At the HSE06@PBE level, Mg2SnSiN4 (space group I-4) (+1.6% uniaxial strain along [001], other dimensions held) shows a theoretical band gap of 3.1 eV.
According to HSE06@PBE, moganite (SiO2) has a theoretical band gap of 7.8 eV. Experimentally, SiO2 (quartz, P3121) has a band gap of 9.0 eV (approximate).
At the HSE06@PBE level, CdZnS2 (space group Pm) (-0.75% biaxial strain in the (001) plane) shows a theoretical band gap of 2.4 eV.
According to HSE06@PBE, BiSbAs2O10 (space group P-1) has a theoretical band gap of 2.4 eV.
According to PBE, Pb5STe4 (space group I4/mmm) has a theoretical band gap of 0.5 eV.
According to GW (G0W0 from PBE), NaClF2 (space group R-3m) has a theoretical band gap of 6.9 eV.
At the PBEsol level, Mg2GeZnS4 (space group P4mm) (+3% shear strain between [100] and [001]) shows a theoretical band gap of 0.0 eV.
At the GW (G0W0 from LDA) level, bromargyrite (AgBr) (+1% biaxial strain in the (111) plane) shows a theoretical band gap of 1.8 eV. Experiment gives unstrained AgBr (Fm-3m) a band gap of 2.7 eV (indirect).
At the vdW-DF-cx level, KSrHfBiO6 (space group F-43m) (+2.25% biaxial strain in the (001) plane, other dimensions held) shows a theoretical band gap of 0.6 eV.
According to PBE0@PBE, a sheet of GeP has a theoretical band gap of 3.0 eV.
According to PBE0@PBE, LaLuO3 (space group P3m1) has a theoretical band gap of 6.8 eV. Experimentally, LaLuO3 (perovskite, Pnma) has an optical gap of 5.6 eV.
According to LDA, a 2D form of WMoO6 (-1% biaxial strain in its plane) (remark: doubtful: the gap is so narrow that the bands may be crossed or inverted) has a theoretical band gap of 0.0 eV.
According to HSE06@PBE, In4Se3S (space group P3m1) has a theoretical band gap of 1.1 eV.
At the r2SCAN level, Ta2W3C2N3 (space group P3m1) shows a theoretical band gap of 0.0 eV.
At the PBE+D3(BJ) level, InGaO3 (space group Cm) (+3% uniaxial strain along [010]) shows a theoretical band gap of 1.2 eV. When unstrained InGaO3 (β-Ga2O3 type, C2/m) is measured, the band gap is 3.3 eV (approximate).
According to PBE, Ta5N6 (space group P6_3/mcm) (+1.6% uniaxial strain along [11-20]) has a theoretical band gap of 0.0 eV.
At the RPBE level, α-PbO2-type SnO2 (space group Pbcn) (+2% biaxial strain in the (010) plane) shows a theoretical band gap of 1.1 eV. When SnO2 (Pbcn) is measured, the band gap is 3.74 eV (film, optical transmission).
According to PBE, ZrHfGe2 (space group Pmmn) has a theoretical band gap of 0.0 eV.
According to HSE06, Ga2AlAs3 (space group P3m1) has a theoretical band gap of 1.5 eV.
According to HSE06@PBE, In2Te5 (space group I4/m) has a theoretical band gap of 1.2 eV.
According to PBE, TaTi3Si4 (space group Pmmm) (+1.6% biaxial strain in the (001) plane, other dimensions held) has a theoretical band gap of 0.0 eV.
At the GW (G0W0 from PBE) level, cubic GaP shows a theoretical band gap of 2.1 eV. Experiment gives GaP (F-43m) a band gap of 2.3 eV (zinc-blende, indirect).
At the PBE+D4 level, sinoite (Si2N2O) (-3% biaxial strain in the (001) plane) shows a theoretical band gap of 5.5 eV.
According to SCAN, SnWO5 (space group I4mm) has a theoretical band gap of 2.5 eV.